formula & space group & functional & ΔE$_{f}$ [eV atom⁻¹] & lab value \\
\hline
Cs$_{2}$CdCl$_{4}$ & Fddd, no. 70 & DFT (PBE) & -1.68 & Cs2CdCl4 (I4/mmm): formation enthalpy -1326 kJ/mol, or -1.963 eV/atom (powder, 298.1 K, solution calorimetry) \\
Cs$_{2}$VO$_{3}$ & Cmcm, no. 63 & r2SCAN+U & -2.23 & - \\
ε-Au$_{3}$In & - & DFT (r2SCAN) & -0.14 & - \\
Re$_{2}$Os$_{5}$B$_{4}$ & R$\bar{3}$m, no. 166 & DFT (r2SCAN) & -0.17 & - \\
ZrCoNi$_{4}$ & F$\bar{4}$3m, no. 216 & DFT (r2SCAN) & -0.28 & - \\
Be$_{4}$In$_{3}$Al$_{5}$S$_{16}$ & P$\bar{4}$, no. 81 & DFT (r2SCAN) & -1.11 & - \\
CaGaSiH & P3m1 & r2SCAN+rVV10 & -0.48 & - \\
BeF2 & I213 & DFT (r2SCAN) & -3.43 & BeF2 (phase not stated): formation enthalpy -1027.4 kJ/mol, or -3.5494 eV/atom (298 K) \\
K2U2O7 & P21/m & r2SCAN+rVV10 & -3.09 & K2U2O7 (R-3m): formation enthalpy -3250.5 kJ/mol (298.15 K, solution calorimetry) \\
VNi$_{3}$Al$_{2}$ & P$\bar{3}$m1, no. 164 & DFT (PBE) & -0.47 & - \\
Pb$_{2}$WO$_{5}$ & P4mm, no. 99 & r2SCAN+rVV10 & -1.82 & - \\
NaNiGaF6 & R3 & r2SCAN+U & -2.73 & - \\
Na$_{4}$Co$_{3}$O$_{8}$ & P1, no. 1 & DFT (r2SCAN) & -1.30 & - \\
Ni2(OH)4·H2O & P1 & r2SCAN+rVV10 & -1.07 & - \\
RbNaIn$_{2}$Te$_{4}$ & P4/nbm, no. 125 & DFT (r2SCAN) & -0.81 & - \\
AgLaSe2 & P21/c & DFT (r2SCAN) & -1.53 & - \\
KCu(CN)$_{2}$ & C2/m, no. 12 & DFT (r2SCAN) & -0.08 & - \\
HoV$_{2}$Ru$_{4}$Ge$_{2}$ & P4/mmm, no. 123 & DFT (PBE) & -0.48 & - \\
YTiTaO$_{6}$ & Cm, no. 8 & DFT (r2SCAN) & -3.46 & - \\
Pb3WO6 & P21/m & DFT (PBE) & -1.60 & - \\
CuOsF$_{6}$ & R$\bar{3}$, no. 148 & DFT (r2SCAN) & -1.87 & - \\
Ca2CuO3 & Pmmm & DFT (r2SCAN) & -2.40 & - \\
Ta$_{2}$CN & R$\bar{3}$m, no. 166 & DFT (PBE) & -0.77 & - \\
TiAl2 & Fd-3m & DFT (r2SCAN) & -0.38 & - \\
HfTa$_{2}$CAs & Cmcm, no. 63 & DFT (r2SCAN) & -0.71 & - \\
EuRhSi & P4/nmm & DFT (r2SCAN) & -0.92 & - \\
FeReN2 & P63/mmc & DFT (r2SCAN) & 0.14 & - \\
BaGa$_{3}$Te$_{4}$ & R$\bar{3}$m, no. 166 & r2SCAN+rVV10 & -0.78 & - \\
Tl$_{3}$VO$_{4}$ & R3m, no. 160 & DFT (r2SCAN) & -1.68 & - \\
Mn$_{2}$FeF$_{6}$ & P4$_{2}$/mnm, no. 136 & r2SCAN+U & -2.81 & - \\
B$_{5}$H$_{9}$ & I4mm, no. 107 & r2SCAN+rVV10 & -0.04 & - \\
CsRb$_{2}$YBr$_{6}$ & C2/c, no. 15 & r2SCAN+rVV10 & -2.10 & - \\